Simulation summary

We ran hybrid DFT (HSE06) on the (110) surface of LiMgN [F-43m] (5.3 Å film) and found that its electron affinity is 2.77 eV. When a neutral v_Br center (next to 1 In and 5 K) in potassium indium bromide K3InBr4 [I4/mmm, tetragonal] (32-atom supercell, elemental reference states) is calculated with DFT (r2SCAN), the ΔE_f is 4.07 eV. When a (010) slab of hafnium nickel germanide HfNiGe [Pnma, orthorhombic] (9.6 Å thick film) is calculated with DFT (r2SCAN), the nearest-neighbor distance averaged over all atoms is 2.452 angstrom, the geometric slab thickness excluding atomic radii is 8.140 angstrom and the shortest interatomic distance is 2.341 angstrom. We ran hybrid DFT (HSE06) on the (100) surface of Rh2Pd [I4/mmm] (4.0 Å film) and found that its vacuum work function is 4.40 eV. When a Nb_U center in UGeTe [I4/mmm, tetragonal] (25% Nb doping) is calculated with DFT-LDA, the density of states within about 0.4 eV of the Fermi energy is 1.743 states/eV per atom, the spin polarization near E_F is 65.22 %, the total spin magnetic moment of the cell is 5.726 μ_B and the largest local magnetic moment (spin contribution) is 1.720 μ_B. We ran rMS-RPBEl on a Pb_Ti center (next to 4 Nb and 8 Si) in titanium niobium vanadium silicide Ti2NbVSi4 [Pmmm, orthorhombic] (12.5% Pb doping) and found that its density of states within about 0.4 eV of the Fermi energy is 0.523 states/eV per atom. We ran PET-OMAD-S+D3(BJ) (machine-learned potential) on a (001) slab of strontium calcium gold nitride SrCaAuN [Cmcm, orthorhombic] (9.8 Å thick film) and found that its surface energy per unit area is 0.98 J/m^2. When Hf substituting for Ta in TaAs [I41md] (1 in 18) is calculated with DFT (r2SCAN) (remark: doubtful), the substitution energy E_sub is -0.82 eV. When intermetallic Pt5Ni4 [I4/mmm, tetragonal] is calculated with DFT (PBEsol), the V/N is 13.2 Å³ per atom. We ran DFT (r2SCAN) on a Bi_Ge center in magnesium copper aluminum germanide Mg3CuAl3Ge2 [P31m, trigonal] (1 out of 6) and found that its density of states within about 0.4 eV of the Fermi energy is 0.251 states/eV per atom. When a (100) slab of intermetallic V7Pt [I4/mmm, tetragonal] (4.2 Å thick film) is calculated with DFT (PBEsol), the vacuum work function is 4.65 eV. We ran HISS on a (001) slab of zirconium palladium antimonide ZrPdSb [Pnma, orthorhombic] (15.8 Å thick film) (remark: doubtful: it includes the strain energy of another functional's geometry) and found that its surface energy per unit area is 1.72 J/m^2. We ran hybrid DFT (HSE06) on a (110) slab of zirconium lead oxide ZrPbO4 [I4_1/a, tetragonal] (7.4 Å thick film) and found that its computed energy band gap is 2.42 eV. When a Mn_Cu center in intermetallic CuAl7 [P4/mmm, tetragonal] (1 out of 8) is calculated with DFT-LDA (remark: doubtful: it includes the strain energy of another functional's geometry), the substitution energy E_sub is 0.01 eV. Experiment gives CaAgAs (P-62m) a volume of 21.32 Å³/atom (diffraction). We ran MACE-MPA-0+D3(BJ) (machine-learned potential) on the calcium silver arsenide CaAgAs [P-62m, hexagonal] and found that its V/N is 20.8 Å³ per atom. When a two-dimensional (2D) nanosheet of VPtSe3Te is calculated with hybrid DFT (HSE06), the largest local magnetic moment (spin contribution) is 1.348 μ_B.